We ran DFT (r2SCAN) on Ca3WO6 in R-3 and found that its energy of formation is -3.07 eV per atom. In the lab, Ca3WO6 (P21/c) shows a formation enthalpy of -2930 kJ/mol (298 K, thermochemical tables).